{"formula": "half-Heusler ZrCoAs", "xc": "DFT-r2SCAN", "cell volume per atom [Å³ per atom]": 16.3}
{"formula": "hcp Ru", "sg": "P63/mmc, #194", "case": "at 3 GPa", "xc": "GFN1-xTB (tight binding)", "cell volume per atom [Å³ per atom]": 13.9, "lab value": "Ru (P63/mmc) at ambient pressure: volume 13.55 Å³/atom (diffraction)"}
{"formula": "rock-salt ScAs", "sg": "Fm-3m, #225", "case": "at 2 GPa", "xc": "MACE-MPA-0 (machine-learned potential)", "cell volume per atom [Å³ per atom]": 20.2, "lab value": "ScAs (Fm-3m) at ambient pressure: volume 20.39 Å³/atom (diffraction)"}
{"formula": "γ-MoC", "sg": "P-6m2, #187", "xc": "DFT-PBE", "cell volume per atom [Å³ per atom]": 10.4}